We ran PET-MAD-S 1.6+D3(BJ) (machine-learned potential) on Cs2MgSnTe4 (space group I-42m) and found that its ΔEf is -0.97 eV per atom.

When a (110)-oriented cubic SnTe2 surface (space group Pa-3) (5.3 Å film) is calculated with HSE06 (remark: doubtful: this k-mesh is coarse for a metal), the IP is 5.13 eV.

We ran BEEF-vdW on Zn substituting for Al (site 4 of 4) in WMoPtAl9 (space group P312) (1 in 27) and found that its ΔE_sub is 0.25 eV.

When the neutral manganese vacancy (VMn) (next to 3 Al, 6 Mn and 3 Ta) in trigonal Ta2CrMn8Al (space group P3m1) (36-atom cell) is calculated with r²SCAN (remark: doubtful), the average nearest-neighbor outward relaxation at the defect site is -0.036 Å and the maximum host-atom displacement is 0.127 Å.

We ran HSE06 on the (11-20) surface of Be2Zn3Se5 (space group R3m) (5.8 Å film) and found that its theoretical bandgap energy is 2.89 eV.

When a (10-10) film of La3Pt2NiSn3 (about 13 Å thick (on the ordered crystal's own axes)) is calculated with rVV10, the electronic DOS in a window of about ±0.2 eV centered on the Fermi energy is 0.530 states/eV per atom.

When a (11-20)-oriented rhombohedral K4CdBi2 surface (space group R-3m) (12.2 Å film) is calculated with GGA-PBEsol, the theoretical bandgap energy is 0.37 eV.

When Se substituting for S in Lu2FeS4 (space group Fd-3m) (1 in 16) is calculated with HSE12, the net μ_spin per cell is 16 Bohr magnetons and the largest atomic spin magnetic moment is 3.565 Bohr magnetons.

When orthorhombic TiCoIr (space group Imma) is calculated with GGA-PBEsol, the volume per atom is 13.6 Å³ per atom.

When trigonal Zr2N2S (space group P-3m1) is calculated with GGA-PBEsol, the volume per atom is 14.2 Å³ per atom. Experiment gives it a volume of 14.43 Å³/atom (diffraction).

When trigonal Hf2NiCu3Ga2 (space group P3m1) is calculated with MACE-MPA-0 (machine-learned potential), the elastic stiffness c44 is 65.40 GPa, the VRH Poisson's ratio is 0.300, the polycrystalline longitudinal sound velocity is 4.720 km/s, the transverse elastic wave velocity in the polycrystal is 2.523 km/s and the θD^el is 340.3 K.

When the (010) surface of FeBi2F8 (space group C2/m) (11.0 Å film) is calculated with HSE06, the largest atomic spin magnetic moment is 3.588 Bohr magnetons.